Computed values

formula	symmetry	case	theory	remark	result	measured
tetragonal ordered Si$_{0.5}$Sn$_{0.5}$	I$\bar{4}$m2	-	DFT (PBE)	-	volume 21.9 A^3/atom	-
Sc3GaAl2N6	Amm2	-2.4% biaxial strain in the (100) plane	DFT-LDA	-	calculated band gap 1.42 eV	-
trigonal CdGe$_2$SiTe$_5$	P3m1	under biaxial strain of -2.4% in the (0001) plane, other dimensions fixed	DFT-LDA	doubtful	energy relative to the unstrained structure 12.03 meV per atom	-
orthorhombic silicon disulfide	-	-	PBE+D3(BJ)	-	length of lattice vector a 5.391 Å; lattice constant b 9.546 Å; lattice constant c 5.520 Å; ρ 2.156 g/cm³; mean nearest-neighbour distance 2.140 Å; min. NN distance for Si 2.140 Å	a = 5.564 Å (structure determination, on the paper's own axes), density 2.04 g/cm³ (orthorhombic)
cubic spinel cadmium indate	-	-	LAK	doubtful: it includes the strain energy of another functional's geometry	formation energy from the elements -1.87 eV atom⁻¹	-
NiAs-type niobium monosulfide	P6$_3$/mmc	-	PET-OMAD-S (machine-learned potential)	doubtful: it relaxed to a cell whose proportions differ from the given one's by over 8%	volume 15.4 A^3/atom	volume 15.42 Å³/atom (diffraction)
orthorhombic ordered Sn$_{0.5}$Ge$_{0.5}$O$_2$	Cmmm	uniaxial strain ε = +1.5% along [100]	AM05	without LO-TO splitting	top zone-centre optical mode 747 cm^-1	-
rhombohedral LiCa$_3$MgB$_3$N$_6$	R$\bar{3}$m	under biaxial strain of +3.6% in the (0001) plane, other dimensions fixed	DFT (r2SCAN)	-	lowest Γ-point phonon frequency excluding acoustic modes (imaginary reported as negative) 79.10 cm^-1; ε$_∞$ (isotropic average) 4.077; orientationally averaged refractive index in the long-wavelength limit 2.019; optical anisotropy Δn (n$_e$ − n$_o$) -0.032	-